formula & symmetry & theory & result & measured \\
\hline
rhombohedral ordered PbSn0.5Si0.5O3 & R-3 & GGA-PBEsol & mean atomic volume 12 Å³ per atom & - \\
cubic BaZrO3 & - & PBE0@PBE & calculated energy gap 5.7 eV & band gap = 4.76 eV (cubic perovskite, UV-visible transmittance) \\